* zinc metasilicate ilmenite: HSE06 cell volume per atom 9.0 Å³/atom; vs experiment: ZnSiO3 (C2/c): volume = 11.05 Å³/atom (diffraction)